Calculated properties

formula; space group; system; theory; remark; mean atomic volume [Å³ per atom]; experiment
AlGaN₂; P3m1; +2.4% uniaxial strain along [0001]; DFT (PBEsol); -; 11.1; -
Hf₂CN₄; P3̄m1; +1% biaxial strain in the (0001) plane; DFT (PBEsol); -; 12.2; -
PtAl₄Sn; P4/mmm; -; BEEF-vdW; -; 20.4; -
In₇P₃AsSb₃; Imm2; -; PET-OMAD-S (machine-learned potential); -; 23.6; -
C40 MoSi₂; -; -0.8% biaxial strain in the (10-10) plane; DFT (PBEsol); -; 13.1; unstrained MoSi2 (I4/mmm): volume = 13.42 Å³/atom (diffraction)
Ag₃AlS₄; Pmm2; -; DFT (PBEsol); -; 21.1; -
SrPb₂SnTe₃S; Pm; +2% uniaxial strain along [100]; DFT (r2SCAN); -; 34.0; -
Mg₃Al₃Si₂TaO₁₄; P321; -; DFT (r2SCAN); -; 10.6; -
bromoform (CHBr₃); P6₃; at 1.5 GPa; HSE06+D3; -; 22.4; -
SrYMg₄Pt₂; Amm2; -; DFT (PBEsol); -; 22.5; -
GaIn₂N₃; Amm2; -; PET-MAD-S 1.6 (machine-learned potential); -; 13.6; -
PdSiSe; Pca2₁; -; DFT (r2SCAN); -; 17.9; -
Lu₂Cu₂SrPbS₆; Amm2; -; hybrid DFT (HSE06); -; 21.2; -
Ti₂CoAl₃; Cmmm; -; DFT (LDA); doubtful; 14.0; -
CH3Cl; Cmc21; at 6 GPa; HSE06+D3; -; 9.0; -
La₂MnO₄; I4/mmm; -; PET-OMat-S (machine-learned potential); -; 14.7; -
gamma-Si₃N₄; -; +0.8% uniaxial strain along [110]; DFT (r2SCAN); -; 8.3; unstrained Si3N4 (P63/m): volume = 10.40 Å³/atom (295 K, diffraction)
NbCoNiAl; F4̄3m; -; SevenNet-l3i5 (machine-learned potential); -; 13.3; -
Sc₄NiPt₃Cu₄Sn₄; P4̄3m; -; DFT (r2SCAN); -; 16.7; -
TiSn₂S₂Te₂Se₂; C2/m; -3% biaxial strain in the (100) plane; r2SCAN+D3(BJ); -; 25.8; -
Ag₃GeS₄; Pmn2₁; -; DFT (r2SCAN); -; 22.3; -
nickeline (NiAs); -; +1.5% biaxial strain in the (10-10) plane; revTPSS; -; 14.0; unstrained NiAs (P63/mmc): volume = 14.07 Å³/atom (diffraction)
Pd₈Mn; I4/mmm; -; hybrid DFT (HSE06); -; 15.0; -
WPd3; Pm-3n; -; DFT (PBEsol); -; 14.9; -